First-principles data

We ran HISS on HoNiBi in F-43m and found that its DOS within ~0.2 eV of E_F is 1.407 states/eV per atom, its spin polarization near the Fermi level is -75.82 % and its maximum spin magnetic moment on a single atom is 3.369 Bohr magnetons.

When GdZn2SiGe in P4/nmm is calculated with MACE-MPA-0 (machine-learned potential), the polycrystalline transverse sound velocity is 2.118 km/s and the elastic-constant Debye temperature T_D is 268.2 K.

When trigonal ordered Ta0.5Nb0.5WSe3Te in P3m1 is calculated with rVV10, the volume is 23.3 Å³ per atom.

When monoclinic sulfur in P2_1/c (under 6 GPa pressure) is calculated with rev-vdW-DF2, the calculated VBM–CBM gap is 1.31 eV. Experiment gives S (Fddd) at ambient pressure a band gap of 2.6 eV (300 K).

When monoclinic C24F16N2 in P2_1/c is calculated with r2SCAN+rVV10, the volume is 11.4 Å³ per atom.

We ran r2SCAN+D3(BJ)+SOC on monoclinic CF3I3Si in C2/m (under 4.5 GPa pressure) and found that its volume is 22.3 Å³ per atom.

We ran r2SCAN+D3(BJ) on triclinic C10H6S2 in P-1 (under 1 GPa pressure) (remark: without LO-TO splitting) and found that its highest optical phonon frequency at Γ is 3260 cm^-1.

We ran SOGGA on cubic CGaRh3 in Pm-3m and found that its volume is 12.6 Å³ per atom.

When A15 AuV3 in Pm-3n is calculated with HSE, the volume is 14.0 Å³ per atom. As measured, AuV3 (Pm-3m) has a volume of 15.57 Å³/atom (diffraction).

We ran PBE0 on orthorhombic yttrium(III) sulfide in Fddd and found that its calculated minimum direct band gap is 3.508 eV and its median energy of optical excitations is 7.631 eV. In the lab, Y2S3 (monoclinic, P21/m) shows a band gap of 2.58 eV.

We ran mTASK on orthorhombic ordered MgS0.25Se0.75 in Amm2 (+2.4% isotropic strain within the (001) plane) and found that its direction-averaged hole mass m_h (harmonic mean) is 0.802 m₀.

When SiBr3At in Pmn21 is calculated with PET-MAD-S 1.6+D3(BJ) (machine-learned potential), the volume is 36.7 Å³ per atom.

When cubic NbPt3 in Pm-3m (fixed NbIr3 cell) is calculated with HSE, the elastic stiffness coefficient c44 is 104.0 GPa, the Hill-averaged Poisson ratio is 0.379, the polycrystalline P-wave velocity is 5.083 km/s, the polycrystalline transverse sound velocity is 2.242 km/s and the elastic-constant Debye temperature T_D is 308.3 K.

When rhombohedral AlAs2B in R3m is calculated with TASK, the calculated minimum direct band gap is 1.187 eV.

When tetragonal lutetium pyrogermanate in P4_32_12 is calculated with r2SCAN+D3(BJ)-ATM, the lowest ω_opt(Γ) (< 0 if imaginary) is 59.08 cm^-1, the average high-frequency dielectric constant is 3.560, the directionally averaged long-wavelength refractive index is 1.887 and the double refraction (n_e − n_o) is -0.010.

When orthorhombic ordered Si0.5Ge0.2Sn0.3 in Imm2 is calculated with PET-MAD-S 1.6 (machine-learned potential) (remark: without LO-TO splitting), the highest optical phonon frequency at Γ is 443 cm^-1.

When orthorhombic AlMg2Si2 in Immm (-0.8% strain applied along the [010] axis) is calculated with DFT-LDA, the DOS within ~0.2 eV of E_F is 0.318 states/eV per atom, the E(ε) − E(0) is 0.692 meV per atom and the uniaxial stress (tension positive) is -1.543 GPa.

We ran vdW-DF-cx on orthorhombic As3In7P3Sb in Imm2 (remark: doubtful: it includes the strain energy of another functional's geometry) and found that its formation energy is -0.15 eV per atom.

We ran HSE on monoclinic ordered Cs0.5Na0.5IO3 in Pm and found that its ⟨d_NN⟩ (Na site, 12-fold coordination) is 3.153 Å.

When cubic perovskite BiFeO3 is calculated with vdW-DF (remark: not the ground state), the magnetic moment is 0.00 μ_B/atom. As measured, BiFeO3 (perovskite) has a saturation moment per atom of 0.01 μB (in a saturating field, 5 K, weak ferromagnetism of canted antiferromagnet, epitaxial film, SQUID magnetometry).

We ran WC on tetragonal BaPtSi3 in I4mm (-3% isotropic strain within the (001) plane) and found that its calculated VBM–CBM gap is 0.00 eV. In the lab, unstrained BaPtSi3 (BaNiSn3 type, I4mm) shows a band gap of 0 eV (a metal, no gap).

When Co2InAg3Au4 in Amm2 is calculated with r2SCAN+rVV10 (remark: not the ground state; doubtful: it includes the strain energy of another functional's geometry), the formation energy is 0.04 eV per atom.

We ran HSE on orthorhombic CuLi7 in Cmmm (remark: doubtful: the k-mesh, or the interpolation on it, may be too coarse) and found that its DOS within ~0.2 eV of E_F is 0.374 states/eV per atom.

We ran HSEsol on tetragonal Hf3Ir2Nb3Ru4 in P4/mmm (fixed Hf3Zr3Ru4Ir2 cell) and found that its DOS within ~0.4 eV of E_F is 0.827 states/eV per atom.

When rhombohedral BrEu2P in R-3m (-1% strain applied along the [11-20] axis) is calculated with GGA-PBEsol (remark: doubtful: the average over energy may be far from the value at the Fermi level itself, and can even change the other way), the DOS within ~0.2 eV of E_F is 2.489 states/eV per atom.

When monoclinic Al6AsGa2N4Sb3 in Cm (+4.5% strain applied along the [010] axis) is calculated with optB88-vdW, the calculated VBM–CBM gap is 0.00 eV.

We ran HSE on hexagonal Ba3C3N3Rh in P6_3/m (-0.8% strain applied along the [11-20] axis) and found that its calculated minimum direct band gap is 1.570 eV.

We ran PBEsol+U on TbOF in Cmme (on the lattice of ErOF) and found that its magnetic moment is 0.00 μ_B/atom.

When orthorhombic BiGa2Sb in Pmm2 is calculated with r²SCAN, the formation energy is -0.12 eV per atom.

We ran PET-OMAD-S (machine-learned potential) on V3C in Pmmn and found that its lowest ω_opt(Γ) (< 0 if imaginary) is 128.4 cm^-1.

When rhombohedral BInZr2 in R-3m is calculated with MACE-MPA-0 (machine-learned potential), the bulk elastic modulus is 73 GPa.

We ran r²SCAN on rhombohedral Nb3V4 in R-3m (fixed V4Mo3 cell) and found that its DOS within ~0.2 eV of E_F is 1.505 states/eV per atom.